First-principles data

- CaYIr₂Ga (space group Imm2, No. 44): HISS (remark: without LO-TO splitting) highest optical phonon frequency at Γ 243 cm⁻¹
- LaGa₂Ge₂ (space group P3̄m1, No. 164): DFT-PBEsol (remark: without LO-TO splitting) highest optical phonon frequency at Γ 214 cm⁻¹
- Sr₃Sc₂Ag₂O₅Se₂ (space group I4/mmm, No. 139): r2SCAN+D3(BJ) (remark: without LO-TO splitting) highest optical phonon frequency at Γ 765 cm⁻¹
- CsScO₂ (space group P6₃/mmc, No. 194), in the CsLuO₂ lattice: DFT-PBEsol (remark: without LO-TO splitting) highest optical phonon frequency at Γ 508 cm⁻¹
- ordered Mg₀.₅Zn₀.₅Sc (space group Fm3̄m, No. 225): DFT-PBEsol (remark: without LO-TO splitting) highest optical phonon frequency at Γ 278 cm⁻¹
- orthorhombic zinc silicon nitride: DFT-PBEsol (remark: without LO-TO splitting) highest optical phonon frequency at Γ 921 cm⁻¹
- In₃AlP₃Sb (space group R3m, No. 160), under +3.38% shear between [0001] and [112̄0]: BEEF-vdW (remark: without LO-TO splitting) highest optical phonon frequency at Γ 326 cm⁻¹
- CrN₂ (chromium dinitride) (space group P6₃/mmc, No. 194): SOGGA11 (remark: without LO-TO splitting) highest optical phonon frequency at Γ 1215 cm⁻¹
- CsAuO2 (space group C2/m): SevenNet-l3i5+D3(BJ) (machine-learned potential) (remark: without LO-TO splitting) highest optical phonon frequency at Γ 534 cm⁻¹
- Ti₂In (space group P6₃/mmc, No. 194): DFT-PBEsol (remark: without LO-TO splitting) highest optical phonon frequency at Γ 275 cm⁻¹
- Cs₂RbTlPd₂S₄ (space group Cm, No. 8), under +2.25% shear between [001] and [010]: DFT-PBEsol (remark: without LO-TO splitting) highest optical phonon frequency at Γ 323 cm⁻¹
- Ba2GeO4 (space group Ama2): r2SCAN+D3(BJ)-ATM (remark: without LO-TO splitting) highest optical phonon frequency at Γ 745 cm⁻¹
- NiAu₂In (space group P4/mmm, No. 123): DFT-r2SCAN (remark: without LO-TO splitting) highest optical phonon frequency at Γ 171 cm⁻¹
- YZnGa (space group P6₃mc, No. 186), at p = 12 GPa: DFT-HSE06 (remark: without LO-TO splitting) highest optical phonon frequency at Γ 253 cm⁻¹
- HfPtNiZn (space group F4̄3m, No. 216), +2% isotropic strain within the (111) plane: PET-OMat-S (machine-learned potential) (remark: without LO-TO splitting) highest optical phonon frequency at Γ 184 cm⁻¹
- ZnGaAl (space group F4̄3m, No. 216): HISS (remark: without LO-TO splitting) highest optical phonon frequency at Γ 229 cm⁻¹
- ScGe₂ (scandium digermanide) (space group Cmcm, No. 63): HISS (remark: without LO-TO splitting) highest optical phonon frequency at Γ 286 cm⁻¹
- ordered Ta₀.₅Nb₀.₅Mo (space group P4/mmm, No. 123): DFT-PBEsol (remark: without LO-TO splitting) highest optical phonon frequency at Γ 260 cm⁻¹
- alpha-gallium nitride, under +6.75% shear between [11̄00] and [112̄0]: GFN1-xTB (tight binding) (remark: without LO-TO splitting) highest optical phonon frequency at Γ 462 cm⁻¹; vs lab value: unstrained GaN (P63mc): highest zone-centre phonon = 692 cm⁻¹ (300 K, inelastic x-ray scattering)
- Zn₄Al₃GaAs₄O₄ (space group P1, No. 1): MACE-MPA-0 (machine-learned potential) (remark: without LO-TO splitting) highest optical phonon frequency at Γ 595 cm⁻¹
- ScBrI₂ (space group C2/m, No. 12): rVV10 (remark: without LO-TO splitting) highest optical phonon frequency at Γ 250 cm⁻¹
- BaCa₂SeO₆ (space group R3̄, No. 148), +2% isotropic strain within the (0001) plane: DFT-HSE06 (remark: without LO-TO splitting) highest optical phonon frequency at Γ 689 cm⁻¹
- AgGaSe2O8 (space group C2/m): MACE-MPA-0 (machine-learned potential) (remark: without LO-TO splitting) highest optical phonon frequency at Γ 843 cm⁻¹
- Cs₂MoCl₄Br₂ (space group I4/mmm, No. 139): PET-OMat-S (machine-learned potential) (remark: without LO-TO splitting) highest optical phonon frequency at Γ 296 cm⁻¹
- CuC₄N₃ (space group Ima2, No. 46), in the AgC₄N₃ lattice: r2SCAN+D3(BJ) (remark: without LO-TO splitting) highest optical phonon frequency at Γ 2215 cm⁻¹
- Al₃PTe₂ (space group I4/mmm, No. 139): DFT-PBEsol (remark: without LO-TO splitting) highest optical phonon frequency at Γ 389 cm⁻¹
- SnPt₂S₄Se₂ (space group P3m1, No. 156), +3% strain along [11̄00], no Poisson relaxation: rVV10 (remark: without LO-TO splitting) highest optical phonon frequency at Γ 303 cm⁻¹
- LaSeO3F (space group P21/m): DFT-HSE06 (remark: without LO-TO splitting) highest optical phonon frequency at Γ 875 cm⁻¹
- SrAgAsO₄ (space group Cmcm, No. 63): DFT-HSE06 (remark: without LO-TO splitting) highest optical phonon frequency at Γ 856 cm⁻¹
- ZrTi₃S₇Se (space group P3m1, No. 156): rVV10 (remark: without LO-TO splitting) highest optical phonon frequency at Γ 360 cm⁻¹
- KBC (space group P6₃/mmc, No. 194): DFT-PBEsol (remark: without LO-TO splitting) highest optical phonon frequency at Γ 957 cm⁻¹
- GaAl2NP2 (space group P3m1): DFT-PBEsol (remark: without LO-TO splitting) highest optical phonon frequency at Γ 574 cm⁻¹